Computed values

Compound	System	measured	Method	Mean atomic volume [Å³/atom]
Mo	-	volume = 15.58 Å³/atom (diffraction)	SevenNet-0 (machine-learned potential)	15.9
elpasolite Cs2LiLaCl6	P = 2 GPa	-	PBEsol+D3(BJ)	26.5